formula, space group, case, theory, result, experimental value
orthorhombic mercury sulfide, "Pnma, orthorhombic", start: r²SCAN, G0W0 from r2SCAN, "min. Eg^dir (G0W0, r2SCAN start) 2.99 eV; ΔEg (direct minus fundamental, G0W0 from r²SCAN) 0.42 eV", "HgS (P3221): band gap = 2.27 eV (roughly, an optical gap, at an unstated temperature)"
cubic AlNb15C16, "Im-3m, cubic", -, r2SCAN, shear modulus 204 GPa; Young modulus 501 GPa, -
Te2O5, P21, -, "the study of doping limits (r2SCAN, against HSE06's band edges)", p-type Fermi-level pinning energy above the valence-band maximum 0.99 eV, -
trigonal ZnRh3Fe2, "P-3m1, trigonal", "neutral vacancy on the Fe sublattice (VFe), Fe-rich", r2SCAN, E_f 2.66 eV, -